Simulation summary

orthorhombic InLiSe2 (Pna2_1) | HSE06 | formation enthalpy -1.01 eV atom⁻¹
triclinic AgSc2O6P (P-1) | r²SCAN+rVV10 | formation enthalpy -2.87 eV atom⁻¹
hexagonal Al4MnC4 (P6_3/mmc) | r²SCAN | formation enthalpy -0.02 eV atom⁻¹
tetragonal ordered ZnTe0.5Se0.5 (P-4m2) | r²SCAN+rVV10 | formation enthalpy -0.66 eV atom⁻¹
orthorhombic ZnCu2As2S3 (Amm2) | r²SCAN | formation enthalpy -0.33 eV atom⁻¹
Sr3(O3)(O2)2 (C2) | r²SCAN | formation enthalpy -1.82 eV atom⁻¹
triclinic TiBiO3 (P-1) | r²SCAN+U+rVV10 | formation enthalpy -2.42 eV atom⁻¹
monoclinic VRuYO6 (P2/c) | r²SCAN | formation enthalpy -2.52 eV atom⁻¹
monoclinic BaGe2O4 (P2_1/c) | r²SCAN | formation enthalpy -2.13 eV atom⁻¹
orthorhombic SnCoSi2 (Pmmn) | r²SCAN | formation enthalpy -0.22 eV atom⁻¹
tetragonal HfMg2O4 (P4_122), nonmagnetic calculation | r²SCAN | formation enthalpy -3.28 eV atom⁻¹
monoclinic BiAl2Sb (P2) | r²SCAN+rVV10 | formation enthalpy -0.03 eV atom⁻¹
triclinic GeNbSbO5 (P1) | r²SCAN+rVV10 | formation enthalpy -2.09 eV atom⁻¹
ScNi2Pd4 (P21/m) | r²SCAN | formation enthalpy -0.47 eV atom⁻¹
monoclinic WMn2O7 (C2/m) | r²SCAN+U+rVV10 | formation enthalpy -1.92 eV atom⁻¹
VAs2O6 (P1) | r²SCAN+U | formation enthalpy -1.62 eV atom⁻¹
AlHf3N5 (C2/m) | r²SCAN | formation enthalpy -1.78 eV atom⁻¹
Ba2La2NbAs5 (C2) | r²SCAN | formation enthalpy -1.25 eV atom⁻¹
hexagonal V2OS3 (P-6m2) | r²SCAN+rVV10 | formation enthalpy -1.24 eV atom⁻¹
orthorhombic FeMnSe2I (Pmmm) | r²SCAN+rVV10 | formation enthalpy -0.32 eV atom⁻¹
rhombohedral In3As4F9 (R-3m) | r²SCAN+rVV10 | formation enthalpy -1.90 eV atom⁻¹
hexagonal Co2Hf (P6_3/mmc) | r²SCAN | formation enthalpy -0.25 eV atom⁻¹ [expt.: Co2Hf (Fd-3m): formation enthalpy -118.2 kJ/mol (298 K, direct synthesis calorimetry)]
monoclinic Ga2O3 (Cc) | r²SCAN | formation enthalpy -1.96 eV atom⁻¹ [expt.: Ga2O3 (C2/m): formation enthalpy -1089 kJ/mol (298 K, Kubaschewski thermochemical tables)]
monoclinic SnP2S7 (P2/c) | r²SCAN+rVV10 | formation enthalpy -0.24 eV atom⁻¹